Calculated properties

| Crystal | Symmetry | System | lab value | Theory | Volume [A^3/atom] |
|---|---|---|---|---|---|
| hafnium niobium silicide HfNb2Si6 | C222, orthorhombic | - | - | MS2 | 14.9 |
| CuHgAl4 | P4/mmm | - | - | OFR2 | 17.6 |
| Ta2Ti2CN | P-3m1 | - | - | DFT-PBEsol | 12.9 |
| GdOH | P4/nmm | - | - | hybrid DFT (HSE06) | 11.3 |
| ordered ZnSe0.125Te0.875 | P3m1, trigonal | (10-10) in-plane biaxial strain of -3% | - | DFT-PBEsol | 26.2 |
| Be2SnSiAs4 | I-4, tetragonal | - | - | hybrid DFT (HSE06) | 20.4 |
| Bi2Sb4As3Se3 | P-1, triclinic | - | - | DFT-PBEsol | 25.4 |
| NbVAl2 intermetallic | I4/mmm, tetragonal | - | - | DFT-PBEsol | 15.2 |
| BaPdAsO6 | P312, trigonal | - | - | rev-vdW-DF2 | 14.5 |
| palladium silver gold oxide Pd3Ag2AuO6 | P2/m, monoclinic | - | - | DFT (LDA) | 13.1 |
| high-temperature BaSiO3 | - | - | - | DFT (r2SCAN) | 16.1 |
| La3FeGe | P4mm | - | - | N12 | 26.4 |
| MgZnO2 | Cmmm | +1.5% biaxial strain in the (001) plane | - | PET-OMAD-S (machine-learned potential) | 12.6 |
| 3R-TaSe2 | R3m, rhombohedral | - | TaSe2 (P63/mmc): volume 21.58 Å³/atom (diffraction) | r2SCAN+D3(BJ) | 22.1 |
| Mg2Cd2SeS3 | P1, triclinic | - | - | OFR2 | 23.4 |
| CsKScInCl6 | R3 | - | - | DFT (LDA) | 28.7 |
| Zn2In intermetallic | Cmcm, orthorhombic | - | - | HSE12 | 18.7 |
| cubic RbCaCl3 | - | - | - | PET-MAD-S 1.6 (machine-learned potential) | 31.0 |
| magnesium vanadium oxide MgV2O6 | C2/m, monoclinic | (010) in-plane biaxial strain of -1.6% | unstrained MgV2O6 (C2/m): volume 11.28 Å³/atom (diffraction) | hybrid DFT (HSE06) | 12.9 |
| PtGeS | Pca21, orthorhombic | - | - | PET-MAD-S 1.6 (machine-learned potential) | 17.2 |
| Ag2HgSnS2Te2 | C2 | - | - | DFT-PBEsol | 27.9 |
| ordered In0.25Ga0.75As | Pm, monoclinic | - | - | PET-OMAD-S (machine-learned potential) | 24.1 |
| ordered Mg0.4Zn0.6Se | I4/mmm, tetragonal | - | - | DFT (LDA) | 18.9 |
| Ti2N2O | I4/mmm, tetragonal | - | - | DFT-PBEsol | 13.9 |